- Mg2ZnTe3 (space group Cc): optB86b-vdW calculated band gap 1.90 eV
- Sc2CF2 (space group P-3m1), interstitial H: r2SCAN+rVV10, against HSE06's band edges defect's donor level, below the conduction-band bottom 0.30 eV, defect's acceptor level, above the valence-band top 1.55 eV, defect's deepest level, from the nearer band edge 0.30 eV, formation energy of interstitial H⁺ at the valence-band top -0.06 eV
- Mo3N2 (space group Immm): r2SCAN+rVV10 shear modulus 169 GPa, Young's modulus 437 GPa
- dizinc titanate(110) (space group Imma): r2SCAN ionization potential 6.21 eV
- Al2Co3Fe (space group P-3m1): r2SCAN density 7.02 g/cm³, energy above competing phases 26 meV/atom, cohesive energy 4.75 eV/atom, states at Fermi level 0.34 per eV per atom
- Ba2VSe4 (space group P21/m): r2SCAN calculated least direct gap 0.32 eV
- Sc5Sb4Te(010) (space group Immm): the study of adsorption in BEEF-vdW (on RPBE's structures) spread of the adsorption energy of O over BEEF-vdW's ensemble 0.33 eV
- Bi6SeO12 (space group R-3): r2SCAN+rVV10 formation energy -1.19 eV/atom
- orthorhombic perovskite cadmium metastannate(010): r2SCAN surface energy 1.30 J/m2
- MgTbSb (space group P4/nmm): r2SCAN+rVV10 bulk modulus 49 GPa
- CaGaO4B (space group Ccc2): r2SCAN volume 13.4 Å³/atom [observed: volume 13.38 Å³/atom (diffraction)]
- Ba7Sr8MoO16 (space group C2/m): r2SCAN largest atomic moment 2.16 μB, magnetisation 0.00 T, lead of parallel spins over the best other order -4 meV per magnetic atom
- Al6Fe5Mn (space group Cmmm), non-spin-polarized: r2SCAN density 5.93 g/cm³, cohesive energy 4.03 eV/atom, states at Fermi level 1.405 per eV per atom
- Al2GeI8 (space group C2/m): r2SCAN+rVV10 magnetic moment 0.00 μB/atom
- RbTlSe3 (space group Cmc21), (111) surface: r2SCAN surface energy 0.19 J/m2
- SbAs3Se6 (space group P21/m), As_i center: a hydrogen-like model (on r2SCAN+rVV10's band mass) (remark: a hydrogen-like estimate) defect's donor level by DD-RSH-CAM, below the conduction-band bottom 0.00 eV